First-principles data

| compound | space group | system | functional | remark | result | lab value |
|---|---|---|---|---|---|---|
| ordered LiCl0.8Br0.2 | Immm | at 10 GPa | DFT (PBEsol) | - | lattice parameter along the a axis 3.405 angstrom; lattice parameter b 4.820 angstrom; lattice constant c 17.01 angstrom; density 3.050 g/cc; avg. NN distance r_NN 2.372 angstrom; shortest center-to-vertex distance in the Br coordination polyhedron 2.410 angstrom | - |
| CuInB2C2 | P-3m1 | at 3 GPa | DFT (PBEsol) | - | mean atomic volume 9.9 Å³ per atom | - |
| TiTaRu2 | Fm-3m | at 12 GPa | revPBE | doubtful | density of states within about 0.2 eV of the Fermi energy 0.816 states/eV per atom | - |
| NbTiSe3Te | P3m1 | -1.5% biaxial strain in the (0001) plane | r²SCAN+rVV10 | - | out-of-plane strain normal to (0001) 0.695 % | - |
| SnReS2Te2 | P3m1 | - | DFT-LDA | - | density of states within about 0.2 eV of the Fermi energy 0.718 states/eV per atom | - |
| SmPd2Ga2 | I4/mmm | -2% biaxial strain in the (110) plane | DFT-LDA | - | mean atomic volume 17.7 Å³ per atom | unstrained SmPd2Ga2 (I4/mmm): volume = 18.52 Å³/atom (298 K, diffraction) |
| Cu3Se2Te | P3m1 | +3% biaxial strain in the (0001) plane, other dimensions held | PET-OMat-S (machine-learned potential) | - | ΔE vs. the undeformed cell 14.97 meV per atom; half-trace of the in-plane stress tensor (compression negative) 3.566 GPa | - |
| ordered Mg0.5Zn0.5O | P3m1 | +3.6% biaxial strain in the (0001) plane | DFT (PBE) | - | out-of-plane strain normal to (0001) -4.696 % | - |
| Ir3MgN | Pm-3m | - | PET-OMat-S (machine-learned potential) | - | E_form 0.25 eV/atom | - |
| BeO (beryllium oxide) | P4_2/mnm | +1% biaxial strain in the (001) plane | DFT (PBEsol) | - | static dielectric constant 7.0 | unstrained BeO (P63mc): static permittivity = 7.35 (293 K, dielectric measurement at 2 MHz) |
| CuO (cupric oxide) | P4/nmm | - | rev-vdW-DF2 | - | mean atomic volume 11.8 Å³ per atom | CuO (C2/c): volume = 10.13 Å³/atom (diffraction) |
| ordered PbS0.5Se0.5 | R-3m | - | PET-OMat-S (machine-learned potential) | - | mean atomic volume 28.5 Å³ per atom | - |
| KNiZr2F11 | P-1 | - | PBE+U | - | lattice parameter along the a axis 5.619 angstrom; lattice parameter b 5.762 angstrom; lattice constant c 7.798 angstrom | - |
| ScAl3O6 | R3 | - | DFT (PBE) | - | bulk modulus 206 GPa | - |
| Pd2Au2In3Sn | Amm2 | - | DFT (PBEsol) | - | mean atomic volume 19.5 Å³ per atom | - |
| rock salt niobium monocarbide | - | - | DFT (PBE) | - | density of states within about 0.2 eV of the Fermi energy 0.356 states/eV per atom; mean magnitude of the group velocity on the Fermi surface 8.253 10⁵ m/s | - |